1. Cr2AlInSe6 (space group Cm, No. 8), FM state: r2SCAN maximum site-projected spin moment 3.177 μB
2. Fe2Pt3Pd2 (space group C2/m, No. 12), up-up-down spin configuration: HSE06 maximum site-projected spin moment 3.496 μB
3. RuNi2Ga (space group P4/mmm), on the lattice of FeNi2Ga: HISS (remark: doubtful) maximum site-projected spin moment 1.611 μB
4. YbFe2O4 (space group C2/m): r2SCAN (remark: 4f moments left out) maximum site-projected spin moment 3.933 μB
5. CuAu-I-type PtMn, (100) in-plane biaxial strain of +2%: HSE06 maximum site-projected spin moment 4.310 μB; vs observed: unstrained PtMn (tetragonal, P4/mmm): ordered moment = 4.3 μB (for Mn, 290 K)
6. Pu2SOBr2 (space group P-4m2, No. 115): HSE12s maximum site-projected spin moment 4.757 μB
7. Rb2ReCl6 (space group Fm-3m), on the lattice of K2ReCl6: SCAN maximum site-projected spin moment 2.246 μB
8. TlCdCrI6 (space group P312, No. 149): sX-LDA maximum site-projected spin moment 3.661 μB
9. Sn2MnSe3S3 (space group Cm, No. 8), (001) in-plane biaxial strain of +0.5%: LDA maximum site-projected spin moment 2.981 μB
10. ScInGaTiO6 (space group R3, No. 146): r²SCAN+rVV10 maximum site-projected spin moment 0.730 μB
11. HfCrRuAl (space group F-43m, No. 216), (111)-plane biaxial strain: +2.4%, cell clamped out of plane: PBEsol maximum site-projected spin moment 2.820 μB, energy relative to the unstrained structure 21.65 meV/atom, avg. in-plane stress (+ = tension) 9.210 GPa
12. V4CdO10 (space group Amm2, No. 38), +1.5% uniaxial deformation along [001]: HSE06 maximum site-projected spin moment 0.777 μB
13. HoSCl (space group Pmmn), at 2 GPa: LDA (VWN) maximum site-projected spin moment 3.755 μB
14. BiCrCl6 (space group C2, No. 5), up-up-down spin configuration: rVV10 maximum site-projected spin moment 2.619 μB, E − E(FM start) -1.953 meV per Cr atom
15. MnSbS2Br (space group C2/m, No. 12): LDA maximum site-projected spin moment 4.648 μB
16. MgVO3 (space group Cmcm), -3% biaxial strain in the (010) plane: WC maximum site-projected spin moment 0.963 μB, energy relative to the unstrained structure 16.04 meV/atom, avg. in-plane stress (+ = tension) -6.142 GPa
17. Cs2MoI3Br3 (space group P-3m1, No. 164), (0001) in-plane biaxial strain of +1%: HSE06 maximum site-projected spin moment 1.803 μB
18. C4H24Cl2N8NiO8Se4 (space group P-1, No. 2): PBEsol maximum site-projected spin moment 1.507 μB
19. RbFeZn3F9 (space group P-6c2, No. 188): r2SCAN maximum site-projected spin moment 3.710 μB
20. copper metasilicate (CuSiO3) (space group Pmma, No. 51), (001) in-plane biaxial strain of -0.8%: HSE06+D3(BJ) (remark: not the ground state) maximum site-projected spin moment 0.751 μB
21. O'3-NaNiO2 (space group C2/m), +0.75% biaxial strain in the (001) plane: LDA+U maximum site-projected spin moment 1.064 μB; vs observed: unstrained NaNiO2 (monoclinic Jahn-Teller distorted layered structure, C2/m): ordered moment = 1 μB (powder, for Ni, neutron diffraction)
22. CrSCl (space group P3m1), at 2 GPa: SCAN0 maximum site-projected spin moment 3.097 μB
23. HfVSn2S8 (space group P3m1, No. 156), AFM, alternating (0001) planes: HSE06+D3(BJ) maximum site-projected spin moment 1.145 μB, ΔE with respect to the FM-initialized state -0.01 meV per V atom
24. C6H18Cr2N12 (space group R-3, No. 148), at a pressure of 2 GPa: LDA maximum site-projected spin moment 2.913 μB